Simulation summary

Task: estimate the DFT-r2SCAN result for hexagonal tungsten carbide (No. 187).
Answer: phonon resistivity ρ_ph perpendicular to c at T = 300 K 12.91 micro-ohm cm, c-axis ρ_e-ph at 300 K 12.66 micro-ohm cm, electron-phonon coupling constant λ 0.159 and electron MFP at 300 K 25.11 nm
In the lab, it shows a resistivity of 19.2 μΩ cm (printed as conductivity).

Q: What does DFT-PBEsol give for sudburyite (palladium antimonide)?
A: The phonon resistivity ρ_ph perpendicular to c at T = 300 K is 13.75 micro-ohm cm, the c-axis ρ_e-ph at 300 K is 15.86 micro-ohm cm, the electron-phonon coupling constant λ is 0.514 and the electron MFP at 300 K is 7.635 nm.

Task: estimate the DFT-r2SCAN result for 1T-LiTiS2 (P-3m1) (remark: doubtful).
Answer: phonon resistivity ρ_ph perpendicular to c at T = 300 K 95.87 micro-ohm cm, c-axis ρ_e-ph at 300 K 527.7 micro-ohm cm, electron-phonon coupling constant λ 1.018 and electron MFP at 300 K 1.227 nm

Q: What does DFT-PBEsol give for D022-TiGa3 ((001) plane strained biaxially by +1%, remaining dimensions unchanged)?
A: The phonon resistivity ρ_ph perpendicular to c at T = 300 K is 12.70 micro-ohm cm, the c-axis ρ_e-ph at 300 K is 13.81 micro-ohm cm, the electron-phonon coupling constant λ is 0.225 and the electron MFP at 300 K is 11.61 nm.

Task: estimate the DFT-PBEsol result for hcp hafnium.
Answer: phonon resistivity ρ_ph perpendicular to c at T = 300 K 30.66 micro-ohm cm, c-axis ρ_e-ph at 300 K 27.98 micro-ohm cm, electron-phonon coupling constant λ 0.412 and electron MFP at 300 K 5.074 nm
Experiment gives Hf (P63/mmc) a resistivity of 32 μΩ cm (hexagonal, single crystal, in the basal plane, 273 K), a resistivity of 32.7 μΩ cm (hexagonal, single crystal, along c, 273 K) and an electron–phonon coupling constant of 0.34 (by McMillan's formula, from Tc and Debye temperature, mu* = 0.13).

Q: What does DFT-r2SCAN give for Ta (tantalum) (No. 229) (-0.75% biaxial strain parallel to (001))?
A: The phonon resistivity ρ_ph perpendicular to c at T = 300 K is 13.94 micro-ohm cm, the c-axis ρ_e-ph at 300 K is 14.34 micro-ohm cm, the electron-phonon coupling constant λ is 1.016 and the electron MFP at 300 K is 3.411 nm.
In experiments on unstrained Ta (Im-3m), the resistivity is 13.4 μΩ cm (293 K), the resistivity is 12.3 μΩ cm (298 K, electrical conductivity) and the electron–phonon coupling constant is 0.73 (tunnelling).

Q: What does DFT-PBEsol give for D019 Ni3Zr?
A: The phonon resistivity ρ_ph perpendicular to c at T = 300 K is 25.15 micro-ohm cm, the c-axis ρ_e-ph at 300 K is 15.54 micro-ohm cm, the electron-phonon coupling constant λ is 0.145 and the electron MFP at 300 K is 40.77 nm.

Task: estimate the DFT-r2SCAN result for HfNbSi (P3m1) (on the lattice of HfMoSi).
Answer: phonon resistivity ρ_ph perpendicular to c at T = 300 K 19.97 micro-ohm cm, c-axis ρ_e-ph at 300 K 38.03 micro-ohm cm, electron-phonon coupling constant λ 0.446 and electron MFP at 300 K 5.281 nm

Task: estimate the DFT-PBEsol result for hcp Mg (P63/mmc).
Answer: phonon resistivity ρ_ph perpendicular to c at T = 300 K 3.929 micro-ohm cm, c-axis ρ_e-ph at 300 K 3.381 micro-ohm cm, electron-phonon coupling constant λ 0.235 and electron MFP at 300 K 26.57 nm
In the lab, it shows a resistivity of 4.5 μΩ cm (hcp, in the basal plane, 293 K), a resistivity of 3.8 μΩ cm (hexagonal, single crystal, along c, 298 K) and an electron–phonon coupling constant of 0.35.

Task: estimate the DFT-PBEsol result for B2 MgLa (Pm-3m) (+2% uniaxial strain along [001]).
Answer: phonon resistivity ρ_ph perpendicular to c at T = 300 K 42.20 micro-ohm cm, c-axis ρ_e-ph at 300 K 41.24 micro-ohm cm and electron MFP at 300 K 3.703 nm

Task: estimate the DFT-PBEsol result for α-calcium (-3% biaxial strain parallel to (001)).
Answer: phonon resistivity ρ_ph perpendicular to c at T = 300 K 11.56 micro-ohm cm, c-axis ρ_e-ph at 300 K 11.46 micro-ohm cm and electron MFP at 300 K 14.51 nm
In experiments on unstrained Ca (Fm-3m), the resistivity is 3.6 μΩ cm (273 K) and the resistivity is 3.36 μΩ cm (polycrystal, 293 K, handbook value).

Q: What does DFT-PBEsol give for InGaNSb (No. 160) (remark: doubtful)?
A: The phonon resistivity ρ_ph perpendicular to c at T = 300 K is 39.37 micro-ohm cm, the c-axis ρ_e-ph at 300 K is 78.93 micro-ohm cm, the electron-phonon coupling constant λ is 0.428 and the electron MFP at 300 K is 8.679 nm.

Q: What does DFT-PBEsol give for NaAg2 (Fd-3m) (+1.5% biaxial strain in the (001) plane)?
A: The phonon resistivity ρ_ph perpendicular to c at T = 300 K is 5.512 micro-ohm cm, the c-axis ρ_e-ph at 300 K is 5.518 micro-ohm cm, the electron-phonon coupling constant λ is 0.188 and the electron MFP at 300 K is 25.88 nm.

Q: What does DFT-PBEsol give for Nb2AlC MAX phase (P63/mmc) (at 4 GPa)?
A: The phonon resistivity ρ_ph perpendicular to c at T = 300 K is 10.81 micro-ohm cm, the c-axis ρ_e-ph at 300 K is 53.99 micro-ohm cm, the electron-phonon coupling constant λ is 0.330 and the electron MFP at 300 K is 9.648 nm.
Experiment gives Nb2AlC (211 MAX phase, P63/mmc) at ambient pressure a resistivity of 39 μΩ cm (300 K). Experiment gives Nb2AlC (P63/mmc) at ambient pressure a resistivity of 29.4 μΩ cm (ceramic).

Q: What does DFT-PBEsol give for ZrAu2 (I4/mmm)?
A: The phonon resistivity ρ_ph perpendicular to c at T = 300 K is 52.42 micro-ohm cm, the c-axis ρ_e-ph at 300 K is 74.16 micro-ohm cm, the electron-phonon coupling constant λ is 0.269 and the electron MFP at 300 K is 6.587 nm.

Task: estimate the DFT-PBEsol result for kotulskite (palladium monotelluride) (No. 194).
Answer: phonon resistivity ρ_ph perpendicular to c at T = 300 K 25.71 micro-ohm cm, c-axis ρ_e-ph at 300 K 17.05 micro-ohm cm and electron MFP at 300 K 5.452 nm
Measurements on it find a resistivity of 61.7 μΩ cm (NiAs-type hexagonal, single crystal, 300 K, four-probe resistivity).

Task: estimate the DFT-PBEsol result for NbW (No. 123) (3/3 SL).
Answer: phonon resistivity ρ_ph perpendicular to c at T = 300 K 5.721 micro-ohm cm, c-axis ρ_e-ph at 300 K 8.964 micro-ohm cm, electron-phonon coupling constant λ 0.293 and electron MFP at 300 K 12.91 nm

Q: What does DFT-PBEsol give for Hf2Ni (No. 140)?
A: The phonon resistivity ρ_ph perpendicular to c at T = 300 K is 124.7 micro-ohm cm, the c-axis ρ_e-ph at 300 K is 99.96 micro-ohm cm, the electron-phonon coupling constant λ is 0.587 and the electron MFP at 300 K is 2.159 nm.

Q: What does DFT-PBEsol give for WC-type molybdenum phosphide (-0.8% [0001] uniaxial strain)?
A: The phonon resistivity ρ_ph perpendicular to c at T = 300 K is 11.34 micro-ohm cm, the c-axis ρ_e-ph at 300 K is 8.172 micro-ohm cm, the electron-phonon coupling constant λ is 0.262 and the electron MFP at 300 K is 11.31 nm.

Task: estimate the DFT-r2SCAN result for ZrTa2C3 (No. 164).
Answer: phonon resistivity ρ_ph perpendicular to c at T = 300 K 21.39 micro-ohm cm, c-axis ρ_e-ph at 300 K 19.99 micro-ohm cm, electron-phonon coupling constant λ 0.685 and electron MFP at 300 K 5.183 nm

Q: What does DFT-PBEsol give for Ti2Ag (No. 139) (lattice parameters set to Zr2Ag values)?
A: The phonon resistivity ρ_ph perpendicular to c at T = 300 K is 46.16 micro-ohm cm, the c-axis ρ_e-ph at 300 K is 32.76 micro-ohm cm, the electron-phonon coupling constant λ is 0.358 and the electron MFP at 300 K is 4.705 nm.

Q: What does DFT-PBEsol give for beta-tin silicon (No. 141)?
A: The phonon resistivity ρ_ph perpendicular to c at T = 300 K is 5.383 micro-ohm cm, the c-axis ρ_e-ph at 300 K is 6.946 micro-ohm cm, the electron-phonon coupling constant λ is 0.675 and the electron MFP at 300 K is 12.41 nm.